Simulation summary

When Ga8PAs6Sb (Pmm2) is calculated with PBEsol, the volume is 23.0 Å³/atom.
When a 2D sheet of MoWSe4 (+2% biaxial strain in its plane) is calculated with MACE-MPA-0 (machine-learned potential), the energy relative to the unstrained cell is 11.54 meV/atom and the mean in-plane stress, positive in tension is 2.729 N/m.
We ran GW (G0W0@LDA) on cubic TiSrO3 (Pm-3m) (+2.4% uniaxial strain along [111], other dimensions held) and found that its computed band gap is 3.34 eV. Measurements on unstrained TiSrO3 (cubic perovskite, Pm-3m) find a band gap of 3.2 eV.
We ran vdW-DF-cx on Sn4Cu3Au (Pmma) and found that its formation energy is 0.01 eV/atom.
When TlKPb2I6 (P4/mmm) is calculated with PBEsol, the mean electron effective mass is 0.16 m_e.
We ran r²SCAN on MgSiO3 ilmenite and found that its shear modulus (Hill average) is 134.4 GPa, its Young's modulus (Hill average) is 332.9 GPa, its elastic constant C11 is 465.1 GPa, its elastic constant C12 is 152.4 GPa and its elastic constant C13 is 80.69 GPa. Experiment gives it a shear modulus of 132 GPa (single crystal, Brillouin spectroscopy at room conditions), a C11 of 472 GPa (ilmenite structure, 298 K), a C12 of 168 GPa (ilmenite structure, 298 K) and a C13 of 70 GPa (ilmenite structure, 298 K). Experiment gives MgSiO3 (phase not stated) a Young's modulus of 90 GPa (ceramic).
We ran PBEsol on wurtzite GaN and found that its volume is 11.5 Å³/atom. Experimentally, it has a volume of 11.52 Å³/atom (diffraction).
When Ga2AlBN4 (Cm) (at 3 GPa) is calculated with r²SCAN (remark: doubtful), the hole mass (harmonic mean over directions) is 0.753 m_e.